{"compound": "lead monosulfide", "system": "two-dimensional structure", "method": "DFT (LDA)", "theoretical band gap [eV]": 1.47}
{"compound": "PdNi₇Ge₄Si₄", "space_group": "Pm", "method": "DFT-PBE", "volume [Å³/atom]": 13.3}
{"compound": "beta-Sn", "space_group": "I41/amd", "method": "optB88-vdW", "volume [Å³/atom]": 30.4, "experiment": "volume 27.05 Å³/atom (diffraction)"}
{"compound": "PtIrSi₂", "space_group": "Pmn2₁", "method": "MACE-MPA-0 (machine-learned potential)", "energy of formation [eV/atom]": -0.72}
{"compound": "In₂GaSb₃", "space_group": "P3̄m1", "method": "DFT-r2SCAN", "density of states within about 0.2 eV of the Fermi level [states/eV per atom]": 0.567}
{"compound": "KSn₂AsF₂", "space_group": "P6̄m2", "system": "pressurized to 2 GPa", "method": "MACE-MPA-0 (machine-learned potential)", "volume [Å³/atom]": 22.7}
{"compound": "Sn₂Ge₃SiN₈", "space_group": "Cm", "method": "PET-OMAD-S (machine-learned potential)", "bulk modulus [GPa]": 210}
{"compound": "In₄BP₅", "space_group": "Cm", "system": "+2% equibiaxial strain in (001)", "method": "DFT-PBE", "energy relative to the unstrained cell [meV/atom]": 6.292, "mean in-plane stress, positive in tension [GPa]": 2.207}
{"compound": "Fe3Co5", "space_group": "Pmm2", "system": "-0.75% uniaxial strain along [001]", "method": "DFT-PBE", "volume [Å³/atom]": 11.3}
{"compound": "MgY₂Ge₂", "space_group": "P4/mbm", "method": "DFT-PBEsol", "density of states within about 0.2 eV of the Fermi level [states/eV per atom]": 0.289}
{"compound": "SnGeSi₂S₈", "space_group": "P3", "method": "DFT-PBE", "energy of formation [eV/atom]": -0.24}
{"compound": "Ga₆N₃P₂As", "space_group": "P3m1", "system": "+2.4% equibiaxial strain in (0001)", "method": "PET-OMat-S (machine-learned potential)", "energy relative to the unstrained cell [meV/atom]": 10.40, "mean in-plane stress, positive in tension [GPa]": 4.057}
{"compound": "tetragonal molybdenum(IV) oxide", "method": "DFT-r2SCAN", "density [g/cm³]": 6.182, "mean distance to the nearest neighbour [Å]": 2.000, "lattice constant a [Å]": 4.638, "lattice constant c [Å]": 3.195, "mean distance from the Mo site to its 6 nearest neighbours [Å]": 2.031, "experiment": "a = 4.847, c = 2.814 Å (diffraction); MoO2 (rutile-type): density 6.47 g/cm³"}
{"compound": "anti-Ruddlesden-Popper Sr₄Sb₂O", "method": "DFT-PBEsol", "lowest optical phonon at the zone centre (negative if imaginary) [cm⁻¹]": -40.01}
{"compound": "Au₃Zn", "space_group": "Pm3̄m", "method": "DFT-PBEsol", "volume [Å³/atom]": 16.3, "experiment": "Au3Zn (Cmce): volume 16.26 Å³/atom (diffraction)"}
{"compound": "brownmillerite Sr2In2O5", "space_group": "Ima2", "system": "-0.8% uniaxial strain along [100]", "method": "DFT-PBEsol", "remark": "doubtful", "hole mass (harmonic mean over directions) [m_e]": 0.758}
{"compound": "alpha-PbO", "space_group": "P4/nmm", "method": "vdW-DF-C09", "energy of formation [eV/atom]": -1.28, "experiment": "formation enthalpy -1.126 eV/atom (litharge, 298 K)"}
{"compound": "HfTiGeSi₃", "space_group": "C2", "system": "-2.4% equibiaxial strain in (010)", "method": "PET-OMat-S (machine-learned potential)", "energy relative to the unstrained cell [meV/atom]": 20.80, "mean in-plane stress, positive in tension [GPa]": -9.245}
{"compound": "CuAgTa2O6", "space_group": "R32", "method": "MACE-MPA-0 (machine-learned potential)", "remark": "without LO-TO splitting", "top optical phonon [cm-1]": 850}
{"compound": "PbSb₂Te₄", "space_group": "R3̄m", "system": "+4.5% equibiaxial strain in (0001)", "method": "LAK", "theoretical band gap [eV]": 0.29}
{"compound": "TaNbW₂Se₈", "space_group": "Pmm2", "system": "-2.4% equibiaxial strain in (010)", "method": "SCAN", "density of states within about 0.4 eV of the Fermi level [states/eV per atom]": 0.349}
{"compound": "Na₂HCl", "space_group": "R3̄m", "system": "+1% equibiaxial strain in (101̄0), other strain components zero", "method": "PET-OMat-S+D3(BJ) (machine-learned potential)", "energy relative to the unstrained cell [meV/atom]": 0.649, "mean in-plane stress, positive in tension [GPa]": 0.559}
{"compound": "Ge₂Si₃", "space_group": "C2/m", "system": "-1% equibiaxial strain in (001)", "method": "Tersoff (force field)", "volume [Å³/atom]": 20.7}
{"compound": "SnGeTe₂", "space_group": "Pm", "method": "HSE03", "theoretical band gap [eV]": 0.23}